DFT results

Formula & Symmetry & System & Method & Remark & Result & experiment \\
\hline
trigonal Ga2SSe & P3m1 & - & PBE+D3(BJ) & - & E − E(P-6m2 ordering) 0.003 meV/atom & - \\
tetragonal Ba3O9Ti2Zr & P4/mmm & -2.4% equibiaxial strain in (001) & WC & - & hole conductivity effective mass (directional harmonic mean) 1.166 m_0 & - \\
monoclinic GeN2OSi & Cm & - & LDA & doubtful & hole conductivity effective mass (directional harmonic mean) 2.840 m_0 & - \\
CaLa2TiO6 & P21/c & +1.5% uniaxial strain along [010] & LDA & - & volume 13.1 Å3/atom & - \\
cubic Br3CsHg & Pm-3m & under uniaxial strain of -1% in the [111] direction & r2SCAN & - & elastic strain energy 0.291 meV/atom; uniaxial normal stress (compression negative) -0.250 GPa & - \\
tetragonal Al5W3 & P4/mmm & - & revTPSS & - & electronic DOS in a window of about ±0.2 eV centered on the Fermi energy 0.570 states/eV per atom & - \\
hexagonal FeTe2Zr6 & P-62m & under uniaxial strain of -1.5% in the [1-100] direction & PBEsol & doubtful & uniaxial normal stress (compression negative) -2.402 GPa & - \\
orthorhombic Fe2MnNi9 & Cmmm & - & r2SCAN & - & net magnetic moment μ 1.33 μ_B/atom & - \\
tetragonal ClMgP3Zr2 & P4/mmm & - & MACE-MPA-0 (machine-learned potential) & - & ΔE_f -1.03 eV atom⁻¹ & - \\
rhombohedral Fe4PbSi3 & R3 & - & revTPSS & doubtful: it includes the strain energy of another functional's geometry & ΔE_f -0.10 eV atom⁻¹ & - \\
hexagonal Ge3N8Si3 & P-6 & external pressure of 20 GPa & PBEsol & - & calculated electronic band gap 3.70 eV & - \\
hexagonal AlB2 (aluminium diboride) & P6/mmm & +2.25% equibiaxial strain in (10-10) & PET-OMAD-S (machine-learned potential) & - & elastic strain energy 11.81 meV/atom; half-trace of the in-plane stress tensor (compression negative) 9.328 GPa & - \\
orthorhombic Mo2S3Se & Pmm2 & - & PBE+D3(BJ) & - & volume 17.9 Å3/atom & - \\
rhombohedral elemental antimony & R-3m & -1% equibiaxial strain in (0001) & PBE+D3 & without LO-TO splitting & highest-frequency Γ mode without LO–TO splitting 147 cm⁻¹ & Sb (R-3m): highest zone-centre phonon = 150 cm⁻¹ (at room temperature, by Raman spectroscopy, on crystalline antimony of 99.999% purity) \\
Au3Fe & C2/m & - & EAM (force field) & - & volume 15.5 Å3/atom & - \\
orthorhombic InN8Sc7 & Cmmm & - & PBE & doubtful: the gap is so narrow that the bands may be inverted & CBM effective mass 0.24 m_0 & - \\
orthorhombic AlN4Sc3 & Cmmm & under uniaxial strain of -1% in the [001] direction & CHGNet 0.3.0 (machine-learned potential) & - & lowest zone-center optical phonon frequency (negative if imaginary) -124.0 cm⁻¹ & - \\
monoclinic GaN2Sc & C2/m & - & PBEsol & - & average nearest-neighbor distance at the 6-coordinate Ga site 2.169 Å & - \\
CuAu-I-type AsGa2Sb & - & - & PBE & - & volume 26.8 Å3/atom & - \\
tetragonal LiSb & P4/mmm & - & PBEsol & - & electronic DOS in a window of about ±0.2 eV centered on the Fermi energy 0.290 states/eV per atom; ⟨v_F⟩ 13.28 10⁵ m/s; G_H 14.49 GPa; Young's modulus E in the Hill approximation 39.21 GPa; stiffness matrix element C11 129.0 GPa; stiffness matrix element C12 5.68 GPa & - \\
orthorhombic HfPb2S6Zr & Pmm2 & - & LDA & - & hole conductivity effective mass (directional harmonic mean) 0.669 m_0 & - \\
hexagonal S4SbV & P-6m2 & AFM, alternating (10-10) planes & PBE+D3(BJ) & - & density 4.410 g/cm³; average nearest-neighbor distance 2.501 Å & - \\
alpha-cristobalite silicon dioxide & - & under uniaxial strain of -2% in the [110] direction & PBEsol & - & elastic strain energy 0.815 meV/atom; uniaxial normal stress (compression negative) -1.030 GPa & - \\
orthorhombic H2Mg2O5Si & Imm2 & - & LDA & - & calculated electronic band gap 4.19 eV & - \\